DFT results

| compound | space group | method | remark | calculated band gap E$_g$ [eV] | expt. |
|---|---|---|---|---|---|
| ZnTeO4 | P21/c | HSE | - | 2.70 | - |
| monoclinic Al$_2$Si$_2$O$_7$ | P2$_1$/c | HSE | - | 7.16 | - |
| rhombohedral Ba$_3$Ge$_4$Te | R3c | r2SCAN+rVV10 | - | 1.45 | - |
| orthorhombic Na$_3$In$_2$P$_3$ | Cmc2$_1$ | HSE | - | 1.39 | band gap = 1.27 eV (powder, UV-Vis reflectance) |
| hexagonal ordered GaTe$_{0.5}$Se$_{0.5}$ | P$\bar{6}$m2 | HSE | - | 1.02 | GaTe0.5Se0.5 (alloy, monoclinic, C2/m): band gap = 1.8 eV (nanostructure, photoluminescence) |
| trigonal Mg$_2$AuScO$_4$ | P$\bar{3}$m1 | HSEsol | - | 3.11 | - |
| orthorhombic PmAlO$_3$ | Pnma | BEEF-vdW | 4f levels left out | 4.52 | - |
| monoclinic Hf$_3$SnO$_2$(AsO$_4$)$_4$ | Cm | r²SCAN | - | 3.65 | - |
| hexagonal BN | P$\bar{6}$2c | HSE | - | 5.37 | BN (P63/mmc): optical gap = 5.96 eV (luminescence excitation) |
| tetragonal La$_2$Co | I4/mcm | r²SCAN | - | 0.00 | - |
| BaCu7HgIn7O16 | C2/m | HSE | - | 1.66 | - |
| trigonal Sc$_6$Zr$_2$WC$_8$ | P$\bar{3}$1m | r²SCAN | - | 0.00 | - |